Calculated properties

SnAu2Cl8 (P-1) was studied in LMBJ, where its calculated smallest direct gap equals 1.147 eV. monoclinic PbTiAs₂O₈ (C2/m) (under biaxial strain of +4.5% in the (010) plane, other dimensions fixed) was studied in vdW-DF2, where its calculated smallest direct gap equals 2.417 eV. Within CAM-B3LYP, orthorhombic Na₂H₁₁PO₈ (Pmn2₁) (uniaxial [100] strain of +3%) is found to have a calculated smallest direct gap of 10.30 eV. rhombohedral ordered In₀.₂₅Ga₀.₇₅S (R3m) (P = 8 GPa) was studied in r2SCAN+D3(BJ), where its calculated smallest direct gap equals 2.035 eV. trigonal In₂Ge₂O₅ (P3̄m1) was studied in rev-vdW-DF2, where its calculated smallest direct gap equals 0.430 eV. orthorhombic Pb₄GaVO₈ (Cmmm) (P = 2 GPa) was studied in GAM, where its calculated smallest direct gap equals 1.122 eV. Within HSE06, K3GaF6 (I4/m) (on the lattice of K3AlF6) is found to have a calculated smallest direct gap of 8.619 eV. Within LMBJ, orthorhombic ScAgHfS₄ (Imma) (uniaxial [010] strain of -1%) is found to have a calculated smallest direct gap of 1.438 eV. monoclinic C₄H₉N (P2₁/c) (+6.75% [100]/[010] shear strain) was studied in MVS (remark: doubtful: the cell may not be fully relaxed), where its calculated smallest direct gap equals 4.782 eV. Within WC, tetragonal ordered Ga₀.₂Al₀.₈N (I4/m) (uniaxial [100] strain of -3%) is found to have a calculated smallest direct gap of 3.865 eV. Within HSE06, rhombohedral Hf₂PtNiSi₂ (R3m) is found to have a calculated smallest direct gap of 1.823 eV and a hole mass (harmonic mean over directions) of 0.563 m_e. Within HSE06, chalcopyrite ZnGeP2 (I-42d) (+3% uniaxial strain along [110], other dimensions held) is found to have a calculated smallest direct gap of 1.947 eV, an energy relative to the unstrained cell of 8.728 meV/atom and a uniaxial stress, positive in tension of 4.487 GPa. When unstrained ZnGeP2 (chalcopyrite, I-42d) is measured, the smallest direct gap is 2.37 eV (298 K). orthorhombic antimony selenoiodide (SbSeI) (Pnma) (biaxially strained by +1.5% in the (001) plane) was studied in HSE06@PBE, where its calculated smallest direct gap equals 2.063 eV. orthorhombic Y₃TaO₇ (Cmcm) was studied in GGA-PBEsol, where its calculated smallest direct gap equals 3.513 eV. Within HSE06@PBE, Al4Se3S (P3m1) is found to have a calculated smallest direct gap of 3.027 eV. Within HSE06+D3, C51H33Cl3O4S4 (P1) (at 2 GPa) is found to have a calculated smallest direct gap of 3.432 eV and a hole mass (harmonic mean over directions) of 3.690 m_e. monoclinic Cd₂HgBeTe₄ (Cm) was studied in HSE06, where its calculated smallest direct gap equals 1.390 eV and its hole mass (harmonic mean over directions) equals 0.231 m_e. tetragonal ordered In₀.₈Ga₀.₂N (I4̄) (biaxially strained by -1.2% in the (001) plane) was studied in HSE12, where its calculated smallest direct gap equals 1.262 eV, its energy relative to the unstrained cell equals 2.338 meV/atom and its mean in-plane stress, positive in tension equals -2.189 GPa. Measurements on In0.8Ga0.2N (alloy, P63mc) find a band gap of 0.98 eV (film, 10 K, photoluminescence). monoclinic SrMg₃PbN₄ (Cm) was studied in HSE12, where its calculated smallest direct gap equals 1.676 eV. Within PBE0, trigonal Hg₂Zn₂SeTe₃ (P3m1) is found to have a calculated smallest direct gap of 0.956 eV. Within rVV10, C20H10N2 (P-1) is found to have a calculated smallest direct gap of 0.875 eV. Cd5S4Se (R3m) (-0.5% biaxial strain in the (0001) plane) was studied in r²SCAN, where its calculated smallest direct gap equals 1.161 eV. trigonal InGa₇Se₅S₃ (P3m1) (biaxially strained by -4.5% in the (0001) plane) was studied in HSE12s, where its calculated smallest direct gap equals 3.133 eV. Within HSE06, alpha-PbO (P4/nmm) (-2% uniaxial strain along [110]) is found to have a calculated smallest direct gap of 3.207 eV. As measured, unstrained PbO (P4/nmm) has a smallest direct gap of 2.84 eV (300 K, optical absorption). rhombohedral Al₇NP₃As₃ (R3m) was studied in HSE06, where its calculated smallest direct gap equals 0.874 eV. NaAgC2N2 (R-3m) was studied in RS-DDH, where its calculated smallest direct gap equals 5.128 eV and its median energy of the optical transitions equals 10.39 eV. CO2-III (Cmce) (at 4 GPa) was studied in DD-RSH-CAM, where its calculated smallest direct gap equals 12.82 eV. monoclinic SrN₆ (P2₁/m) was studied in HSE06, where its calculated smallest direct gap equals 5.191 eV and its median energy of the optical transitions equals 7.119 eV. C (Fd-3m) was studied in HSE06, where its calculated smallest direct gap equals 7.000 eV. Measurements on it find a smallest direct gap of 7.4 eV (diamond, 298 K). rhombohedral Ag₃TaSSe₃ (R3m) was studied in DD-RSH-CAM, where its calculated smallest direct gap equals 3.716 eV. Within GW (G₀W₀@HSE06), orthorhombic nitrogen (N) (Cmcm) (P = 1.5 GPa) is found to have a calculated smallest direct gap of 13.44 eV. As measured, N2 (Pa-3) has an optical gap of 8.5 eV (film, 6 K, VUV absorption). Within B3PW91, β-indium monoselenide (P6₃/mmc) is found to have a calculated smallest direct gap of 1.582 eV. As measured, it has a band gap of 1.34 eV (as the energy of the lowest free exciton, at 17 K, by optical absorption, on a single crystal).